1. CsKAgGaF6 in F-43m, Rb substituting for Cs, 1 in 4: HSE06@PBE theoretical maximum bandgap in the neighbourhood of the Fermi energy 4.336 eV, theoretical ε(lowest unoccupied) − ε(highest occupied) 4.336 eV
2. trigonal ordered ZnSe$_{0.5}$Te$_{0.5}$ in P3m1, $\mathrm{Cd_{Zn}}$ defect (next to 3 Se and 1 Te), 1 out of 18: PBEsol+D3 theoretical maximum bandgap in the neighbourhood of the Fermi energy 0.746 eV, theoretical ε(lowest unoccupied) − ε(highest occupied) 0.746 eV; vs expt.: undoped ZnSe0.5Te0.5 (alloy, F-43m): band gap = 2.3 eV
3. cubic ordered Cd$_{0.75}$Hg$_{0.25}$Se in P$\bar{4}$3m: revPBE theoretical maximum bandgap in the neighbourhood of the Fermi energy 0.434 eV, theoretical ε(lowest unoccupied) − ε(highest occupied) 0.434 eV
4. tetragonal ordered ZnS$_{0.5}$Se$_{0.5}$ in P$\bar{4}$m2, ε$_{biaxial}$ = -1%, strain plane (001): DFT (PBE) theoretical maximum bandgap in the neighbourhood of the Fermi energy 1.498 eV, theoretical ε(lowest unoccupied) − ε(highest occupied) 1.498 eV
5. cubic perovskite NiKF$_{3}$: hybrid DFT (HSE06) (remark: doubtful: a missing or small moment may come from starting with too little spin, or none) theoretical maximum bandgap in the neighbourhood of the Fermi energy 2.606 eV, theoretical ε(lowest unoccupied) − ε(highest occupied) 0.000 eV; vs expt.: band gap = 6.2 eV (cubic perovskite, approximate value)
6. Li4PbSe2I2 in P4/mmm, neutral Pb vacancy, 36-atom cell: DFT (PBEsol) (remark: doubtful: the moment doesn't fit the electron count, so bands are partly filled on this k-mesh) theoretical maximum bandgap in the neighbourhood of the Fermi energy 1.332 eV, theoretical ε(lowest unoccupied) − ε(highest occupied) 0.000 eV
7. trigonal ordered Cd$_{0.75}$Zn$_{0.25}$Se$_{0.5}$Te$_{0.5}$ in P3m1: r2SCAN+D4 theoretical maximum bandgap in the neighbourhood of the Fermi energy 0.527 eV, theoretical ε(lowest unoccupied) − ε(highest occupied) 0.527 eV
8. zinc-blende ZnS in F$\bar{4}$3m, neutral $\mathrm{V_{S}}$ defect, supercell size: 32 atoms: DFT (PBEsol) theoretical maximum bandgap in the neighbourhood of the Fermi energy 2.268 eV, theoretical ε(lowest unoccupied) − ε(highest occupied) 2.268 eV; vs expt.: undoped ZnS (cubic, F-43m): band gap = 3.68 eV (298 K)
9. HT-LCO, oxygen-site chlorine, 1 of 14 replaced: HSEsol theoretical maximum bandgap in the neighbourhood of the Fermi energy 2.278 eV, theoretical ε(lowest unoccupied) − ε(highest occupied) 0.000 eV, M$_{tot}$ per cell 1 μ_B, largest local magnetic moment (spin contribution) 0.381 μ_B
10. trigonal AlGa$_{2}$In$_{3}$N$_{6}$ in P3m1, neutral $\mathrm{In_{Ga}}$ defect (site 2 of 2), supercell size: 36 atoms: DFT (LDA) theoretical maximum bandgap in the neighbourhood of the Fermi energy 0.582 eV, theoretical ε(lowest unoccupied) − ε(highest occupied) 0.582 eV
11. trigonal ordered Si$_{0.5}$Ge$_{0.5}$ in P$\bar{3}$m1: HSEsol theoretical maximum bandgap in the neighbourhood of the Fermi energy 0.825 eV, theoretical ε(lowest unoccupied) − ε(highest occupied) 0.825 eV; vs expt.: Si0.5Ge0.5 (alloy, amorphous): optical gap = 1.45 eV (film, hydrogenated a-Si,Ge:H, about 50 at.% Ge, glow discharge, Tauc plot)
12. Ga2OSTe in Imm2: DFT (PBEsol) theoretical maximum bandgap in the neighbourhood of the Fermi energy 1.478 eV, theoretical ε(lowest unoccupied) − ε(highest occupied) 1.478 eV
13. rhombohedral ZnGeN$_{2}$ in R$\bar{3}$m, neutral $\mathrm{V_{Zn}}$ defect, supercell size: 28 atoms: DFT (LDA) theoretical maximum bandgap in the neighbourhood of the Fermi energy 1.198 eV, theoretical ε(lowest unoccupied) − ε(highest occupied) 0.000 eV; vs expt.: undoped ZnGeN2 (Pna21): band gap = 3.2 eV
14. orthorhombic LiCl in Immm, $\mathrm{Se_{Cl}}$ defect, +1.5% (110) epitaxial strain, dopant fraction 1/27: DFT (PBE) theoretical maximum bandgap in the neighbourhood of the Fermi energy 4.560 eV, theoretical ε(lowest unoccupied) − ε(highest occupied) 0.230 eV; vs expt.: undoped LiCl (phase not stated): band gap = 9.4 eV (minimum gap)
15. Al$_{2}$ZnO$_{4}$ spinel, $\mathrm{Mg_{Zn}}$ defect, 1 out of 4: hybrid DFT (HSE06) theoretical maximum bandgap in the neighbourhood of the Fermi energy 6.397 eV, theoretical ε(lowest unoccupied) − ε(highest occupied) 6.397 eV
16. In4TeSe2S in P3m1, neutral Se-on-S antisite (site 1 of 2), 48-atom cell: HSE06@PBE theoretical maximum bandgap in the neighbourhood of the Fermi energy 0.754 eV, theoretical ε(lowest unoccupied) − ε(highest occupied) 0.754 eV
17. tetragonal MnLi$_{2}$Na$_{4}$Cl$_{8}$ in I4/mmm, neutral $\mathrm{V_{Na}}$ defect, supercell size: 30 atoms: DFT (r2SCAN) theoretical maximum bandgap in the neighbourhood of the Fermi energy 2.699 eV, theoretical ε(lowest unoccupied) − ε(highest occupied) 0.000 eV
18. tetragonal InAlZnSe$_{4}$ in I$\bar{4}$, neutral $\mathrm{In_{Al}}$ defect, supercell size: 35 atoms: HSEsol theoretical maximum bandgap in the neighbourhood of the Fermi energy 2.378 eV, theoretical ε(lowest unoccupied) − ε(highest occupied) 2.378 eV
19. orthorhombic ordered LiBr$_{0.5}$Cl$_{0.5}$ in Imma, $\mathrm{I_{Br}}$ defect (site 1 of 2), 1 out of 8: HSE06@PBE theoretical maximum bandgap in the neighbourhood of the Fermi energy 5.746 eV, theoretical ε(lowest unoccupied) − ε(highest occupied) 5.746 eV
20. trigonal SnHfSSe$_{3}$ in P3m1, neutral $\mathrm{S_{Hf}}$ defect, supercell size: 24 atoms: PBE0 theoretical maximum bandgap in the neighbourhood of the Fermi energy 1.929 eV, theoretical ε(lowest unoccupied) − ε(highest occupied) 1.929 eV
21. tetragonal ordered Ba$_{0.5}$Sr$_{0.5}$TiO$_{3}$ in P4mm: DFT (PBE) theoretical maximum bandgap in the neighbourhood of the Fermi energy 1.799 eV, theoretical ε(lowest unoccupied) − ε(highest occupied) 1.799 eV; vs expt.: Ba0.5Sr0.5TiO3 (alloy, Pm-3m): optical gap = 3.96 eV (film)
22. orthorhombic ordered Sn$_{0.5}$Si$_{0.5}$O$_{2}$ in Cmmm: SCAN theoretical maximum bandgap in the neighbourhood of the Fermi energy 2.947 eV, theoretical ε(lowest unoccupied) − ε(highest occupied) 2.947 eV
23. trigonal ordered In$_{0.25}$Ga$_{0.75}$P$_{0.75}$As$_{0.25}$ in P3m1: HSE06+D3(BJ) theoretical maximum bandgap in the neighbourhood of the Fermi energy 1.616 eV, theoretical ε(lowest unoccupied) − ε(highest occupied) 1.616 eV
24. GaAl4N5 in R3m, neutral Al-on-Ga antisite, 40-atom cell: r2SCAN+rVV10 theoretical maximum bandgap in the neighbourhood of the Fermi energy 3.583 eV, theoretical ε(lowest unoccupied) − ε(highest occupied) 3.583 eV
25. rock-salt NaBr, $\mathrm{Cl_{Br}}$ defect, 1 out of 16: r2SCAN+rVV10 theoretical maximum bandgap in the neighbourhood of the Fermi energy 4.805 eV, theoretical ε(lowest unoccupied) − ε(highest occupied) 4.805 eV; vs expt.: undoped NaBr (NaCl structure, Fm-3m): band gap = 7.5 eV (approximate value)
26. orthorhombic ScB$_{3}$N$_{4}$ in Imm2: r2SCAN+rVV10 theoretical maximum bandgap in the neighbourhood of the Fermi energy 0.811 eV, theoretical ε(lowest unoccupied) − ε(highest occupied) 0.553 eV
27. sinoite (Si$_{2}$N$_{2}$O), neutral $\mathrm{V_{N}}$ defect, supercell size: 40 atoms: hybrid DFT (HSE06) theoretical maximum bandgap in the neighbourhood of the Fermi energy 2.015 eV, theoretical ε(lowest unoccupied) − ε(highest occupied) 1.885 eV, M$_{tot}$ per cell 1 μ_B, largest local magnetic moment (spin contribution) 0.183 μ_B
28. trigonal AlBN$_{2}$ in P3m1, neutral $\mathrm{O_{i}}$ defect, biaxially strained by -1.6% in the (0001) plane, cell of 36 atoms: HSE06@PBE theoretical maximum bandgap in the neighbourhood of the Fermi energy 5.486 eV, theoretical ε(lowest unoccupied) − ε(highest occupied) 5.486 eV
29. monoclinic ordered Ta$_{1.5}$Nb$_{0.5}$O$_{5}$ in Pm: DFT (r2SCAN) theoretical maximum bandgap in the neighbourhood of the Fermi energy 3.297 eV, theoretical ε(lowest unoccupied) − ε(highest occupied) 3.297 eV
30. WMoS4 in P-6m2: HSEsol theoretical maximum bandgap in the neighbourhood of the Fermi energy 1.369 eV, theoretical ε(lowest unoccupied) − ε(highest occupied) 1.369 eV; vs expt.: WMoS4 (alloy, P63/mmc): band gap = 1.4 eV (photoluminescence at ambient conditions)
31. orthorhombic ordered Mg$_{0.25}$Zn$_{0.75}$O in Amm2, neutral $\mathrm{Zn_{Mg}}$ defect, supercell size: 32 atoms: DFT (PBEsol) theoretical maximum bandgap in the neighbourhood of the Fermi energy 0.993 eV, theoretical ε(lowest unoccupied) − ε(highest occupied) 0.993 eV; vs expt.: Mg0.25Zn0.75O (alloy, wurtzite, P63mc): band gap = 3.8 eV (film, 300 K, optical absorption)
32. monoclinic ordered In$_{0.5}$GaAl$_{0.5}$O$_{3}$ in Cm, neutral $\mathrm{Li_{i}}$ defect, supercell size: 30 atoms: DFT (PBE) theoretical maximum bandgap in the neighbourhood of the Fermi energy 2.008 eV, theoretical ε(lowest unoccupied) − ε(highest occupied) 0.000 eV